With HISS, we obtain for NiCuTi4 (P4/mmm) (at 2 GPa) a mean atomic volume of 14.6 Å³/atom.
With DFT-HSE06, we obtain for VTl2SCl5 (I4mm) (in the Tl2TaSCl5 lattice) a theoretical E_g^dir of 2.235 eV and a harmonic average of the effective mass of holes over crystal directions of 0.844 m0.
Calculations on ordered Ta0.8Nb0.2W (P4/mmm) with DFT-PBEsol (remark: without LO-TO splitting) yield an ω_max(Γ) of 245 cm-1.
Calculations on Ni5Fe2Cr (I4/mmm) (-1% equibiaxial strain in (001)) with DFT-PBEsol (remark: doubtful) yield a mean atomic volume of 10.6 Å³/atom.
Calculations on Zn3CuPt4 (I4/mmm) with vdW-DF2 yield a density of states N(E) averaged over approximately E_F ± 0.2 eV of 0.259 states/eV per atom.
Calculations on indium fluoride (R-3c) with MACE-MPA-0+D3(BJ) (machine-learned potential) yield a mean atomic volume of 15.4 Å³/atom. When it is measured, the volume is 15.19 Å³/atom (diffraction).
Calculations on RbKSe2O8F2 (P1) with PBEsol+D3(BJ) yield a theoretical E_g^dir of 2.904 eV.
Calculations on B2 strontium oxide with DFT-PBEsol (remark: doubtful) yield a harmonic average of the effective mass of holes over crystal directions of 0.720 m0.
Calculations on RhFe4Ti5 (P4/mmm) with SevenNet-0 (machine-learned potential) yield a C44 of 6.87 GPa, an isotropic Poisson ratio (VRH) of 0.444, an isotropic aggregate V_P of 5.439 km s⁻¹, a v_t (polycrystal) of 1.723 km s⁻¹ and a Debye characteristic temperature from elastic data of 246.2 K.
With DFT-r2SCAN, we obtain for dicobalt boride (I4/mcm) (at 5 GPa) a lattice parameter along the a axis of 4.895 Å, a lattice parameter c of 4.228 Å, a mass per unit volume of 8.434 g/cm^3, an average nearest-neighbor distance ⟨d_NN⟩ of 2.105 Å, a shortest bond length from Co to its first coordination sphere of 2.105 Å and a distance from Co to its farthest first-shell neighbor of 2.681 Å. Experiment gives Co2B (I4/mcm) at ambient pressure a density of 8100 kg/m³, or 8.1 g/cm³. Experiment gives Co2B (tetragonal, I4/mcm) at ambient pressure a = 5.015, c = 4.22 Å.
With r²SCAN+D3(BJ), we obtain for Te2O3F2 (P-1) (+2.4% strain applied along the [100] axis) a lattice parameter along the a axis of 5.190 Å, a unit-cell edge length b of 6.156 Å, a lattice parameter c of 6.820 Å, a mass per unit volume of 5.656 g/cm^3, an average nearest-neighbor distance ⟨d_NN⟩ of 1.918 Å and a shortest bond length from Te to its first coordination sphere of 1.887 Å. Measurements on Te2O3F2 (P-1) find a = 5.153, b = 6.257, c = 6.888 Å (single crystal, single-crystal X-ray diffraction, on the paper's own axes).
With HISS, we obtain for RuCoTi2Si2 (R3m) a density of states N(E) averaged over approximately E_F ± 0.2 eV of 0.408 states/eV per atom.
Calculations on Pt2Fr2Br3Cl3 (R-3m) with DFT-r2SCAN (remark: doubtful: a missing or small moment may come from starting with too little spin, or none) yield a density of states N(E) averaged over approximately E_F ± 0.2 eV of 0.231 states/eV per atom.
Calculations on Cr2VScO6 (R3) with DFT-PBEsol (remark: not the ground state) yield a maximum atom-resolved spin moment of 2.885 Bohr magnetons.
Calculations on WLuMg2O6 (C2/m) with PET-OMAD-S (machine-learned potential) yield a G_Hill of 51.90 GPa, a Hill-averaged Young's modulus of 137.4 GPa, an isotropic Poisson ratio (VRH) of 0.324, an isotropic aggregate V_P of 5.323 km s⁻¹, a v_t (polycrystal) of 2.718 km s⁻¹ and a Debye characteristic temperature from elastic data of 397.1 K.
With r²SCAN+D4, we obtain for GaB3N4 (Imm2) (at 4 GPa) (remark: doubtful) a harmonic average of the effective mass of holes over crystal directions of 0.739 m0.